| Crystal | Symmetry | System | Functional | Remark | Result | observed |
|---|---|---|---|---|---|---|
| Hf3RuRh2 | P4/mmm, no. 123 | P = 4 GPa | r2SCAN | - | cell volume per atom 16.7 A^3/atom | - |
| TlMnF3 | Pm-3m | -2% uniaxial strain along [001] | HSE06 | - | net magnetization 0.00 μB per atom | - |
| Na2US3 | C2/m | - | r2SCAN+SOC | - | net magnetization 0.31 μB per atom | - |
| C2N4O4Se3 | C2/c, no. 15 | - | rVV10 | - | E_f 0.32 eV per atom | - |
| SrWF6 | Fm-3m | - | WC | - | cell volume per atom 20.7 A^3/atom | - |
| In3Ga4AlP8 | Pm, no. 6 | strained +4.5% in shear between [100] and [010] | HSE06@PBE | - | calculated electronic band gap 1.71 eV | - |
| V2Pt3 | Immm, no. 71 | P = 1.5 GPa | PBEsol | - | DOS within ~0.2 eV of EF 0.810 states/eV per atom | - |
| CaIn2SiO6 | Cc, no. 9 | -3.6% biaxial strain parallel to (001) | PBEsol | doubtful | harmonic mean of the directional hole effective masses 1.729 m₀ | - |
| Co3PtPd | R3m | spins ferromagnetic | r2SCAN-L | - | net magnetization 1.20 μB per atom | - |
| CO2 | Cmce, no. 64 | P = 0.5 GPa | HSE06+D3 | - | cell volume per atom 14.4 A^3/atom | CO2 (Pa-3) at ambient pressure: volume = 14.82 Å³/atom (150 K, diffraction) |
| AgPd2Zn | P4/mmm, no. 123 | input structure in space group P4/mmm | optB88-vdW | without LO-TO splitting | highest optical phonon frequency at Γ 215 cm^-1 | - |
| CdTe | P4_2/mnm, no. 136 | strained +3.38% in shear between [001] and [110] | DD-RSH-CAM | - | calculated minimum direct energy gap 1.663 eV | unstrained CdTe (β, F-43m): band gap = 1.44 eV (300 K) |